Simulation summary

When VNbS₄ [No. 187] is calculated with LDA (remark: doubtful), the ΔHf is -1.20 eV atom⁻¹.
We ran LAK on Sr2TiSnO6 [P4/mmm] (remark: doubtful: it includes the strain energy of another functional's geometry) and found that its ΔHf is -3.02 eV atom⁻¹.
We ran PBEsol on ordered ZrGe₀.₅Si₀.₅S₄ [No. 47] and found that its ΔHf is -0.81 eV atom⁻¹.
When AlYLu₂O₆ [No. 155] is calculated with PBEsol, the ΔHf is -3.35 eV atom⁻¹.
We ran PBEsol on HfTi2NiSi4 [Pm] and found that its ΔHf is -0.63 eV atom⁻¹.
When GaAl2N2Sb [P21] is calculated with PBE, the ΔHf is -0.46 eV atom⁻¹.
When CaMg₄Nd [No. 216] is calculated with MACE-MPA-0 (machine-learned potential) (remark: not the ground state), the ΔHf is -0.09 eV atom⁻¹.
When ThGa [Pnma] is calculated with r²SCAN, the ΔHf is -0.61 eV atom⁻¹.
When titanium(II) telluride [No. 216] is calculated with PBEsol, the ΔHf is -0.07 eV atom⁻¹.
We ran PET-MAD-S 1.6 (machine-learned potential) on WRu₂ [No. 227] and found that its ΔHf is 0.41 eV atom⁻¹.
When RuNiSi₄ [No. 123] is calculated with PBEsol, the ΔHf is -0.43 eV atom⁻¹.
We ran MACE-MPA-0 (machine-learned potential) on Y3GaN4 [R-3m] and found that its ΔHf is -1.25 eV atom⁻¹.
We ran rSCAN on rock-salt MgSe [Fm-3m] and found that its ΔHf is -1.46 eV atom⁻¹. Experimentally, MgSe (Fm-3m) has a formation enthalpy of -272.3 kJ/mol, or -1.411 eV/atom (rocksalt, 298 K).
When tetracobalt nitride [No. 215] is calculated with PET-OMat-S (machine-learned potential), the ΔHf is 0.26 eV atom⁻¹.
When HfMoO5 [I4mm] is calculated with optB88-vdW, the ΔHf is -2.66 eV atom⁻¹.
When AgCu2Al [F-43m] is calculated with PET-OMat-S (machine-learned potential), the ΔHf is -0.06 eV atom⁻¹.
When VNbC2 [Imma] is calculated with PET-OMAD-S (machine-learned potential), the ΔHf is -0.51 eV atom⁻¹.
We ran LDA on high-temperature tetragonal niobium oxide phosphate (initial symmetry P4/n) (remark: doubtful: it includes the strain energy of another functional's geometry) and found that its ΔHf is -2.82 eV atom⁻¹.
We ran rSCAN on CrMn₂ScN [No. 123] (remark: doubtful: it includes the strain energy of another functional's geometry) and found that its ΔHf is -0.13 eV atom⁻¹.
When YLaN₂ [No. 123] is calculated with LAK, the ΔHf is -1.63 eV atom⁻¹.
We ran MACE-MPA-0 (machine-learned potential) on Fe₅Co₄Ni [No. 123] and found that its ΔHf is -0.03 eV atom⁻¹.
We ran r²SCAN on strontium hafnium oxide [No. 63] and found that its ΔHf is -3.75 eV atom⁻¹. Measurements on SrHfO3 (Pnma) find a formation enthalpy of -1784 kJ/mol, or -3.697 eV/atom (298 K, Kubaschewski's thermochemical tables).
When Mg₄NSbCl₂ [No. 119] is calculated with AM05, the ΔHf is -0.86 eV atom⁻¹.
When Mg₃HgZn₂O₆ [No. 8] is calculated with MACE-MPA-0 (machine-learned potential), the ΔHf is -1.94 eV atom⁻¹.